Simulation summary

DFT-r2SCAN run on SnAg2BaS2Se2 (C2) finished: volume per atom = 27.0 Å3/atom
SevenNet-l3i5 (machine-learned potential) run on NbHfPb2O6 (R3m) finished: volume per atom = 14.3 Å3/atom
rMS-RPBEl run on ScY2N2 (Cm) finished: volume per atom = 17.3 Å3/atom
B3LYP+SOC run on In2ZnSiP4 (I-42m) finished: volume per atom = 23.1 Å3/atom
r²SCAN+rVV10 run on MgTi4SnC2 (P-6m2) finished: volume per atom = 15.1 Å3/atom
OFR2 run on Mn2N (P6_3/mmc), +2.4% (0001) biaxial strain finished: volume per atom = 8.9 Å3/atom
DFT (LDA) run on CsCl-type AuY finished: volume per atom = 21.7 Å3/atom; vs experimental value: volume 22.54 Å³/atom (diffraction)
HISS run on BaMgAg2In (I-4m2) finished: volume per atom = 27.2 Å3/atom
DFT-HSE06 run on Ca2MgN2 (C2/m), +0.5% biaxial strain in the (001) plane finished: volume per atom = 17.6 Å3/atom
PET-OMat-S (machine-learned potential) run on 27R-SiC finished: volume per atom = 10.5 Å3/atom; vs experimental value: volume 10.34 Å³/atom (27-layer polytype, diffraction)
DFT (LDA) run on AuAlBa2 (Amm2) finished: volume per atom = 32.4 Å3/atom
MS-B86bl run on GaPtGe (F-43m) finished: volume per atom = 17.6 Å3/atom
DFT-PBEsol run on Al2BeTeSe3 (P1) finished: volume per atom = 23.5 Å3/atom
DFT-PBEsol run on CuNa2SiS2Se2 (Fmm2) finished: volume per atom = 23.2 Å3/atom
DFT-r2SCAN run on SrCa3Te2S2 (Cmmm), -0.75% biaxial strain in the (001) plane finished: volume per atom = 28.9 Å3/atom
DFT-r2SCAN run on OsFrF6 (R-3m), +1% (10-10) biaxial strain finished: volume per atom = 19.9 Å3/atom